YNi2Si2 (I4/mmm) (+2% biaxial strain in the (110) plane) was studied in DFT (r2SCAN), where its a-axis lattice constant equals 3.955 Å, its unit-cell edge length c equals 9.680 Å, its mass density equals 5.761 g/cm³, its mean nearest-neighbour distance equals 2.444 Å, its d_min(Ni–first shell) equals 2.302 Å and its longest Ni–neighbour distance in the first coordination sphere equals 2.302 Å. Experiment gives unstrained YNi2Si2 (I4/mmm) a = 3.959, c = 9.55 Å (diffraction).
YLu2F3Br6 (C2/m) was studied in SevenNet-l3i5+D3(BJ) (machine-learned potential), where its enthalpy of formation equals -2.79 eV atom⁻¹.